Simulation summary

With the study of adsorption in HSE06 (starting from r2SCAN's structures), we obtain for a (201) slab of HfTi3N4 [Cmmm] a H adsorption energy (HSE06) of -0.38 eV, a Cl adsorption energy (HSE06) of -2.36 eV and a hydrogen adsorption energy minus chlorine adsorption energy with the HSE06 hybrid functional of 1.98 eV. With r2SCAN+U, we obtain for MgMnB2O5 [P-1] a net magnetization of 0.00 Bohr magnetons per atom. With r2SCAN, we obtain for Ba2Al7Si [P-4m2] a shear modulus of 37 GPa and a modulus of elasticity in tension of 92 GPa. Calculations on baddeleyite-type NbON [P21/c] with r2SCAN, without spin-orbit coupling, over all directions yield a conduction-band effective mass of 1.35 m0. With a search for surface states (r2SCAN+rVV10), we obtain for HgCd3Te4 [P-43m] (remark: may differ on a face or cut of like energy) a theoretical surface Eg with a semi-local functional of 0.71 eV. Calculations on Mg2CdS3 [Fdd2] with the study of doping limits (r2SCAN, against HSE06's band edges) yield a CBM energy minus n-type Fermi-level pinning energy of -0.23 eV and a lowest Fermi level attainable by p-type doping, referenced to the VBM of 0.39 eV. With r2SCAN, we obtain for MgPd14Ga [P4/mmm] a volume of 14.9 A^3/atom. With r2SCAN, we obtain for LiYI4 [P2/c] an incompressibility of 10 GPa. With the study of a defect (r2SCAN, against HSE06's band edges), we obtain for an As_S center in monoclinic Cu2SiS3 a mid-gap defect formation energy in the most favourable chemical-potential limit of 0.94 eV. Calculations on spinel ZnGa2O4 [Fd-3m] with a hybrid's calculation of manganese's light (HSE06 ΔSCF on r2SCAN+U's structure, scaled to measurement) yield a Mn²⁺ emission energy of 2.419 eV. With r2SCAN, we obtain for a (01-18) slab of Y3Se2 [R-3m] a γ_surf of 0.83 J m-2. With r2SCAN, we obtain for a (310) slab of HfZr4N [C2/c] a γ_surf of 2.03 J m-2. Calculations on K10O3I4 [I4/mmm] with HSE06 yield a theoretical direct band gap of 2.36 eV and a theoretical band gap including spin-orbit coupling of 2.35 eV. With r2SCAN+rVV10, we obtain for CaBiScSe4 [P2/m] a theoretical bandgap energy of 0.83 eV. With r2SCAN, we obtain for Rh16W7O42(SO6) [Fmmm] a ρ_calc of 8.10 g/cm3, a decomposition energy (negative if stable) of 54 meV atom⁻¹ and a cohesive energy per atom of 5.32 eV per atom. Calculations on PuGe3 [Pm-3m] with r2SCAN yield an E_form of -0.39 eV per atom. With r2SCAN, we obtain for a (10-11) slab of CdIn4As4S [R3m] a γ_surf of 0.75 J m-2. With RPA, on RPBE's structures, we obtain for a (001) slab of SrRuGe [P4/nmm] an E_ads^RPA(CO) of -0.22 eV. With r2SCAN, we obtain for Gd3Al5O12 [Ia-3d] a shear modulus of 109 GPa and a modulus of elasticity in tension of 273 GPa. Calculations on MnFe8 [I4/mmm] with r2SCAN yield a lowest antisite pair formation energy of -0.18 eV. Calculations on CaLa2TiO6 [P21/c] with r2SCAN+rVV10 yield a volume of 13.4 A^3/atom. Calculations on interstitial Ni in ZrTi5N4 [C2/m] with r2SCAN yield a binding energy for single-Ni insertion of -1.57 eV, an effective volume of one added nickel atom of 11.9 Å3 and a Ni-induced change in net cell magnetic moment (one atom added) of 0.00 μ_B. With r2SCAN+rVV10, we obtain for Hg3Te2S [Imm2] a ρ_calc of 7.83 g/cm3, a decomposition energy (negative if stable) of 29 meV atom⁻¹, a cohesive energy per atom of 1.88 eV per atom and a density of states at the Fermi level of 0.01 per eV per atom. In experiments on CuAl2 (I4/mcm), the density is 4.35 g/cm³. Calculations on fluorite-type CuAl2 [Fm-3m] with r2SCAN yield a ρ_calc of 4.14 g/cm3, a decomposition energy (negative if stable) of -51 meV atom⁻¹, a cohesive energy per atom of 3.90 eV per atom and a density of states at the Fermi level of 0.27 per eV per atom.